DFT results

Calculations on matlockite (ClFPb) with DFT-PBEsol yield a calculated band gap of 3.2 eV. In experiments on ClFPb (P4/nmm), the band gap is 5.2 eV (single crystal, reflection spectroscopy).